Calculated properties

| formula | space group | case | observed | theory | remark | volume per atom [Å^3/atom] |
|---|---|---|---|---|---|---|
| InGa3Al2N6 | Cm | - | - | PET-OMat-S+D3(BJ) (machine-learned potential) | - | 11.8 |
| Ta4Co7Ge6 | #229 | - | - | MACE-MPA-0 (machine-learned potential) | - | 13.5 |
| MnCo4Ni3 | #115 | - | - | PET-OMat-S (machine-learned potential) | - | 11.0 |
| Ga5AlSb6 | P3m1 | - | - | r²SCAN | - | 29.0 |
| SiGa | #216 | - | - | PBEsol | doubtful | 21.8 |
| β-Zr | - | - | volume 23.72 Å³/atom (diffraction) | r²SCAN | - | 22.9 |
| Sb4SeTe5 | #8 | at 8 GPa | - | r2SCAN+rVV10 | - | 26.9 |
| Sc3GaN4 | #166 | -1.2% biaxial strain in the (0001) plane | - | PBEsol | - | 10.5 |
| In2CS | #160 | -1% biaxial strain in the (0001) plane | - | PET-OMat-S (machine-learned potential) | - | 21.1 |
| Heusler NbRu2Al | - | - | volume 14.43 Å³/atom (diffraction) | PBE | - | 14.8 |
| Na2PdC2 | #164 | - | - | rSCAN | - | 17.8 |
| Zr2TiVSi4 | #25 | at 6 GPa | - | r²SCAN | - | 15.6 |
| ScAlGa2O6 | Cm | - | - | PBEsol | - | 10.3 |
| Cu2CrGeO5 | #129 | - | - | PBE+U | - | 11.3 |
| β-GaS | #194 | -1.5% biaxial strain in the (0001) plane | unstrained GaS (P63/mmc): volume 21.57 Å³/atom (diffraction) | PBEsol+D3(BJ) | - | 20.2 |
| GeTiO3 | Pm-3m | - | - | vdW-DF-cx | - | 11.4 |
| In2GaN3 | Pm | -2.4% uniaxial strain along [010] | - | PET-OMat-S (machine-learned potential) | - | 14.4 |
| hexagonal WSi2 | P6222 | - | WSi2 (I4/mmm): volume 13.48 Å³/atom (diffraction) | PBE | - | 13.6 |
| W4S3Se2Te3 | #6 | +1.5% biaxial strain in the (001) plane | - | rev-vdW-DF2 | - | 23.2 |
| Pb2BiTaO6 | #123 | - | - | r²SCAN | - | 15.3 |
| MgGaTe2I | #10 | - | - | PBE | - | 33.2 |
| HgZnSeTe | R3m | -1% biaxial strain in the (10-10) plane | - | LDA | - | 27.4 |
| ZrTiO4 | #65 | -0.75% uniaxial strain along [001] | - | PET-MAD-S 1.6+D3(BJ) (machine-learned potential) | - | 11.5 |
| PtAl2 | #123 | - | PtAl2 (Fm-3m): volume 17.20 Å³/atom (diffraction) | MACE-MPA-0 (machine-learned potential) | doubtful: it relaxed to a cell whose proportions differ from the given one's by over 8% | 17.6 |
| In3Al3N2P4 | #156 | - | - | PBEsol | - | 19.3 |
| PdPtNi6 | Pmm2 | - | - | PET-OMat-S (machine-learned potential) | - | 12.1 |
| YGa3 | #221 | - | - | PBE | - | 19.7 |
| Sc2AlBi3 | P-6m2 | - | - | PBE | - | 27.9 |
| Sr2NbTiO6 | #123 | -0.5% biaxial strain in the (001) plane | - | PET-OMat-S (machine-learned potential) | - | 12.9 |
| HgZn3Se4 | #156 | - | - | PBEsol+D3(BJ) | - | 23.1 |
| InGaPAs | #5 | I212121 order | - | LDA | - | 23.4 |
| HfZr2TiO8 | I-42m | -3% uniaxial strain along [100] | - | SevenNet-l3i5+D3(BJ) (machine-learned potential) | - | 11.0 |